Within PET-MAD-S 1.6 (machine-learned potential), Zn5Te2SSe2 in P1 is found to have a volume of 24.2 Å³/atom.

Within DFT (r2SCAN), the intermetallic Rh5CuAl4 (110) surface in P4/mmm (6.3 Å slab) is found to have a work function of 4.83 eV.

Within DFT (r2SCAN), sodium lithium lead sulfide (NaLiPb2S3) in Cm is found to have a calculated band gap of 1.36 eV.

Within hybrid DFT (HSE06), a neutral Ni vacancy in CaSc4NiO8 in R3m (56-atom cell) (remark: doubtful) is found to have a calculated widest gap near the Fermi level of 2.326 eV.

Within DFT (r2SCAN), a neutral Al vacancy (site 4 of 5) in Ti4CuAl5 in P3m1 (40-atom cell, from the pure elements) is found to have a formation energy of 2.27 eV.

Within hybrid DFT (HSE06), a (010)-oriented surface of scandium iron cobalt antimonide (ScFeCo2Sb2) in Pmn21 (8.2 Å slab) is found to have a density of states within about 0.2 eV of the Fermi level of 0.205 states/eV per atom, a spin polarisation near the Fermi level of 85.64 % and a largest spin moment on one atom of 3.239 μB.

the intermetallic CoIn (10-11) surface in P6/mmm (10.4 Å slab) was studied in r2SCAN+rVV10, where its work function equals 4.10 eV.

Within hybrid DFT (HSE06), ordered CdS0.75Se0.25 in Pmn21 is found to have a calculated widest gap near the Fermi level of 2.028 eV and a calculated gap between filled and empty levels of 2.028 eV.

Within HISS, the intermetallic ThCd2 (11-20) surface in P6/mmm (5.0 Å slab) (remark: doubtful: it includes the strain energy of another functional's geometry) is found to have a surface energy of 1.00 J/m2.

ordered Mg0.4Cd0.6S0.4Te0.6 in I-4m2 was studied in hybrid DFT (HSE06), where its volume equals 30.4 Å³/atom.

the Ga3NP2 (010) surface in Imm2 (5.5 Å slab) was studied in DFT-LDA, where its ionization energy equals 5.72 eV.

In2ZrF6 in P-3m1 was studied in OFR2 (remark: doubtful: it includes the strain energy of another functional's geometry), where its formation energy equals -2.78 eV/atom.

When Mn2V2O7 (C2/m) is measured, the band gap is 1.75 eV (beta, monoclinic thortveitite-like, powder, UV-vis diffuse reflectance). Within hybrid DFT (HSE06), beta-manganese(II) pyrovanadate is found to have a calculated band gap of 2.62 eV.

Within SG4, neutral antisite Ca on the Pd sublattice (site 1 of 3) in calcium palladium gallium antimonide (Ca2Pd4Ga3Sb) in P-4m2 (30 atoms per supercell) is found to have a density of states within about 0.4 eV of the Fermi level of 0.455 states/eV per atom.

Within vdW-DF2, Sr2SbBr in I41/amd is found to have a bulk modulus of 28 GPa.

Within DFT (PBEsol), the intermetallic Ag3ZnIn3 (0001) surface in P63/mmc (11.1 Å slab) is found to have a density of states within about 0.2 eV of the Fermi level of 0.399 states/eV per atom.

silver zinc gallium sulfide (AgZnGaS3) in Cm was studied in DFT (PBEsol), where its mean electron effective mass equals 0.14 m_e.

The (110) surface of Y2Pt6Si in C2/m (9.5 Å film) was studied in hybrid DFT (HSE06), where its density of states within about 0.2 eV of the Fermi level equals 0.365 states/eV per atom.

LaYSbTe in R3m was studied in HSEsol, where its density of states within about 0.4 eV of the Fermi level equals 0.369 states/eV per atom.

Within HSE03, a (11-20)-oriented film of Ta4SnC2P (thickness ≈ 8 Å, indices referred to the ordered cell, Al substituted for the outermost Sn) is found to have a calculated band gap of 0.00 eV.

the intermetallic HfPd5Cu2 (100) surface in I4/mmm (6.0 Å slab) was studied in PET-OMat-S (machine-learned potential), where its surface energy equals 1.68 J/m2.

S-site Bi (site 4 of 4) in WVS2Se2 in P1 (substitution level 1/8) was studied in PBEsol+DMFT, where its largest lasting moment of a d shell in the paramagnet equals 0.390 μB and its largest instantaneous moment of a d shell equals 1.865 μB.

intermetallic TaAu4 in I4/m was studied in HISS+SOC, where its calculated band gap equals 0.00 eV.

FePb2C6N6 in P-3 was studied in DFT-LDA, where its calculated smallest direct gap equals 3.271 eV.

the intermetallic TiRhCuSn (110) surface in F-43m (8.8 Å slab) was studied in DFT (r2SCAN), where its work function equals 4.43 eV.

Fe4As4Te3Se in P1 was studied in hybrid DFT (HSE06), where its calculated band gap equals 1.64 eV.

Ca2SiGeO6 in Fm-3m was studied in MACE-MPA-0 (machine-learned potential), where its elastic Debye temperature equals 835.5 K.

the intermetallic Mg2Pt (101) surface in I4/mcm (10.5 Å slab) was studied in hybrid DFT (HSE06), where its calculated band gap equals 0.00 eV.

In experiments on Lu2O3 (Ia-3), the Young's modulus is 204 GPa (powder, sonic resonance). In experiments on Lu2O3 (Mn2O3 type, Ia-3), the shear modulus is 69.31 GPa (polycrystal, 293 K, 96% dense, resonance). A-type lutetium sesquioxide in P-3m1 was studied in MACE-MPA-0 (machine-learned potential), where its shear modulus (Hill average) equals 55.11 GPa, its Young's modulus (Hill average) equals 148.8 GPa, its elastic constant C11 equals 283.3 GPa, its elastic constant C12 equals 157.5 GPa, its elastic constant C13 equals 107.5 GPa and its elastic constant C33 equals 210.4 GPa.

A (10-10) film of VAl5 (about 13 Å thick ({11-20} on the underlying hexagonal axes), with In for the outermost Al) was studied in HSE03, where its calculated band gap equals 0.00 eV.

Neutral antisite Pd on the Pt sublattice in intermetallic Pt2Pd7 in P-62m (supercell of 27 atoms, under palladium-rich conditions) was studied in DFT (PBEsol), where its formation energy equals 0.31 eV.

A neutral missing Ni atom in fluorite-type nickel disilicide (supercell of 24 atoms, under silicon-rich conditions) was studied in PET-OMAD-S (machine-learned potential) (remark: doubtful), where its formation energy equals 0.96 eV.